magnetite (Fe3O4) (Fd-3m): theory against experiment

C44. Calculations give 65.4 GPa with BLYP, 57.9 GPa with revPBE, 60.6 GPa with DFT (PBE), 63.4 GPa with AM05, 63.3 GPa with DFT-LDA, 59 GPa with rVV10, 57.7 GPa with BEEF-vdW, 56.7 GPa with RPBE, 59.4 GPa with vdW-DF2 and 61.4 GPa with DFT (PBEsol). In the lab it is 97.1 GPa (magnetite, single crystal, 298 K), 95.5 GPa (magnetite, spinel, single crystal, 298 K), 98.7 GPa (magnetite, spinel, single crystal, 298 K) and 97 GPa (magnetite, single crystal).

Volume. Calculations give 10.53 Å³/atom with r2SCAN0, 10.64 Å³/atom with HSE06 hybrid DFT, 10.09 Å³/atom with DFT (PBEsol), 10.53 Å³/atom with DFT (PBE), 9.54 Å³/atom with DFT-LDA, 10.89 Å³/atom with BLYP, 10.78 Å³/atom with BEEF-vdW, 10.64 Å³/atom with rVV10, 10.8 Å³/atom with revPBE, 10.88 Å³/atom with B3LYP, 10.63 Å³/atom with PBE0, 10.9 Å³/atom with RPBE, 10.16 Å³/atom with PBEsol, at 300 K with vibrations, on the crystal relaxed again in that and 10.41 Å³/atom with r2SCAN meta-GGA. Experiment gives 10.57 Å³/atom (diffraction).

Shear modulus. Calculations give 52.3 GPa with BEEF-vdW, 57.2 GPa with AM05, 50.4 GPa with RPBE, 54.6 GPa with DFT (PBE), 56.1 GPa with BLYP, 53.9 GPa with DFT-LDA, 51.7 GPa with revPBE, 53.2 GPa with rVV10, 56 GPa with DFT (PBEsol) and 51.2 GPa with vdW-DF2. Experiment gives 60.3 GPa (magnetite, inverse spinel, single crystal, VRH average from single-crystal constants, GHz ultrasonic interferometry).

C11. Calculations give 218 GPa with BLYP, 231 GPa with rVV10, 243 GPa with AM05, 218 GPa with revPBE, 222 GPa with BEEF-vdW, 212 GPa with RPBE, 209 GPa with vdW-DF2, 216 GPa with DFT-LDA, 232 GPa with DFT (PBE) and 249 GPa with DFT (PBEsol). Experiment gives 273 GPa (magnetite, single crystal, 298 K), 272.5 GPa (magnetite, single crystal), 275 GPa (magnetite, spinel, single crystal, 298 K) and 270 GPa (magnetite, spinel, single crystal, 298 K).

Bulk modulus. Calculations give 159 GPa with revPBE, 154 GPa with vdW-DF2, 156 GPa with RPBE, 159 GPa with BLYP, 159 GPa with DFT-LDA, 170 GPa with DFT (PBE), 176 GPa with PBEsol, Reuss's bound at 300 K, on the crystal relaxed again in that, 178 GPa with AM05, 162 GPa with BEEF-vdW, 184 GPa with DFT (PBEsol) and 170 GPa with rVV10. In the lab it is 186 GPa (magnetite, K' fixed at 4, high-pressure X-ray diffraction) and 185.7 GPa (magnetite, inverse spinel, single crystal, adiabatic, GHz ultrasonic interferometry).

Formation energy. Calculations give -1.645 eV/atom with PBE+U, -1.729 eV/atom with HSE06 hybrid DFT, -1.396 eV/atom with rev-vdW-DF2, -1.489 eV/atom with optB88-vdW, -1.28 eV/atom with DFT (PBE), -1.391 eV/atom with BLYP, -1.737 eV/atom with PBE0, -1.154 eV/atom with revPBE, -1.316 eV/atom with DFT (PBEsol), -1.639 eV/atom with r2SCAN meta-GGA, -1.65 eV/atom with r2SCAN+U, -2.011 eV/atom with r2SCAN0, -1.753 eV/atom with HSEsol and -1.394 eV/atom with DFT-LDA. Measurements give -1117 kJ/mol, or -1.654 eV/atom (formation enthalpy, cubic, 293 K).

Density. Calculations give 5.206 g/cm³ with DFT (PBE), 5.28 g/cm³ with r2SCAN meta-GGA, 5.16 g/cm³ with HSE06 hybrid DFT and 5.43 g/cm³ with DFT (PBEsol). In the lab it is 5.2 g/cm³ (inverse spinel), 5.24 g/cm³ (spinel, X-ray density), 5.1 g/cm³ (298 K) and 5.18 g/cm³ (magnetite, inverse spinel).

Resistivity at 300 K. Calculations give 294 μΩ cm with phonons alone in PBEsol, with the spins held in order, at 300 K. In the lab it is 5200 μΩ cm (magnetite, 298 K) and 5000 μΩ cm (conductivity, approximate, above Verwey transition).

Young's modulus. Calculations give 148 GPa with DFT (PBE), 140 GPa with revPBE, 138 GPa with vdW-DF2, 144 GPa with rVV10, 151 GPa with BLYP, 145 GPa with DFT-LDA, 137 GPa with RPBE, 155 GPa with AM05, 142 GPa with BEEF-vdW and 152 GPa with DFT (PBEsol). Experiment gives 230 GPa (cubic, 293 K, polycrystal average from single-crystal data) and 230.8 GPa (magnetite).

Longitudinal speed of sound. Calculations give 6.88 km/s with DFT (PBEsol), 6.7 km/s with revPBE, 6.83 km/s with rVV10, 6.65 km/s with RPBE, 6.83 km/s with AM05, 6.82 km/s with DFT (PBE), 6.34 km/s with DFT-LDA, 6.74 km/s with BEEF-vdW, 6.81 km/s with BLYP and 6.71 km/s with vdW-DF2. Experiment gives 7.38 km/s (magnetite, isotropic polycrystalline average), 7410 m/s, or 7.41 km/s (magnetite), 7.4 km/s (magnetite, mean value for mineral) and 7157 m/s, or 7.157 km/s (magnetite, inverse spinel, single crystal, isotropic average from single-crystal constants, GHz ultrasonic interferometry).